r²SCAN predicts that TaNb3C2N2 (Pmm2) has a maximum distance from Nb to its first-shell neighbors of 2.263 Å.

GGA-PBE gives a sheet of MoSe2 (remark: doubtful) a D(E) averaged from about 0.2 eV below to about 0.2 eV above E_F of 0.471 states/eV per atom.

GGA-PBEsol gives monoclinic SrC2N2S2 (C2/c) ([010] axis strained uniaxially by -0.8%) a mean atomic volume of 18.5 Å³ per atom. In experiments on unstrained SrC2N2S2 (C2/c), the volume is 19.12 Å³/atom (diffraction).

GGA-PBEsol predicts that rhombohedral IrCo (R-3m) (uniaxially strained by +2.4% along [0001], zero transverse strain) has a magnetic moment per atom of 0.00 μB/atom.

r²SCAN+rVV10 predicts that orthorhombic In4PAs3 (Amm2) has a theoretical minimum direct band gap of 0.323 eV.

GGA-PBEsol gives monoclinic Ag4Cu5Sn2Sb (Cm) ((001) in-plane biaxial strain of -4.5%) a mean atomic volume of 15.7 Å³ per atom.

MACE-MPA-0 (machine-learned potential) predicts that CsCl-type ScRu ([001] axis strained uniaxially by -1.2%) (remark: without LO-TO splitting) has a highest optical phonon frequency at Γ of 169 cm^-1.

PET-OMat-S (machine-learned potential) gives ZnSiO3 (Imm2) (-1% biaxial strain in the (010) plane) a mean atomic volume of 8.9 Å³ per atom. In the lab, unstrained ZnSiO3 (C2/c) shows a volume of 11.05 Å³/atom (diffraction).

GGA-PBE gives Ta5NbV2C8 (P2/m) a formation energy of -0.58 eV/atom.

GGA-PBEsol predicts that orthorhombic Bi3Cu3Sn2 (Pmm2) has a formation energy of 0.18 eV/atom.

GGA-PBE gives orthorhombic Cr3CN2 (Immm) a D(E) averaged from about 0.2 eV below to about 0.2 eV above E_F of 0.814 states/eV per atom, a spin polarization ratio near the Fermi energy of 41.74 % and a largest local spin magnetic moment μ_spin of 1.516 μB.

LDA predicts that trigonal MoSiC2 (P3m1) ((10-10) in-plane biaxial strain of +1.6%) has a mean atomic volume of 11.3 Å³ per atom.

r²SCAN predicts that 4H-germanium (P63/mmc) has a mean atomic volume of 22.9 Å³ per atom. In experiments on Ge (Fd-3m), the volume is 22.64 Å³/atom (298 K, diffraction).

GGA-PBEsol predicts that cubic Ba2ZrTiO6 (Fm-3m) ((001) in-plane biaxial strain of +0.5%) has a CBM effective mass of 0.60 m_0.

r²SCAN predicts that a nanosheet of tungsten disulfide has a ⟨d_NN⟩ of 2.409 Å, a thickness between the outermost atoms of 3.117 Å, a cell parameter a of 3.182 Å and an average S-site bond length (3 nearest neighbors) of 2.409 Å.

GGA-PBE predicts that orthorhombic TaWMo2As4 (Pmm2) has a theoretical energy band gap of 0.00 eV.